Calculated properties

Formula  Symmetry  Case  measured  Functional  Remark  Result
rhombohedral Zn2HfSnO6  No. 146  -  -  SevenNet-l3i5 (machine-learned potential)  -  formation energy -2.1 eV per atom
tetragonal MgZn2O3  No. 119  (001) plane strained biaxially by -1.2%  -  rigid-ion Morse (force field)  -  energy relative to the unstrained cell 0.834 meV/atom; mean in-plane stress, positive in tension -0.971 GPa
monoclinic InAlS3  No. 8  -  -  SevenNet-l3i5+D3(BJ) (machine-learned potential)  -  bulk modulus 62 GPa
orthorhombic Pd3Nb2Se8  No. 55  pressure: 3 GPa  -  PBEsol  -  lattice constant a 10.21 Å; lattice constant b 14.78 Å; lattice constant c 3.499 Å; density 7.146 g/cm³; mean distance to the nearest neighbour 2.458 Å; shortest distance from Pd to its first shell of neighbours 2.395 Å
cubic Co  No. 225  -  volume 11.17 Å³/atom (diffraction)  PET-OMat-S (machine-learned potential)  -  volume 11 Å³ per atom
cubic MnNiInSn  No. 216  -  -  MS2  doubtful: it includes the strain energy of another functional's geometry  formation energy 0.3 eV per atom
rhombohedral Hf2AuAl3  No. 166  (11-20) plane strained biaxially by +1.2%  -  LDA  -  strain normal to the (11-20) plane -0.725 %
orthorhombic SnO2  No. 20  using the TiO2 cell parameters  -  PBE  -  mean distance to the nearest neighbour 1.952 Å; mean distance from the Sn site to its 4 nearest neighbours 1.960 Å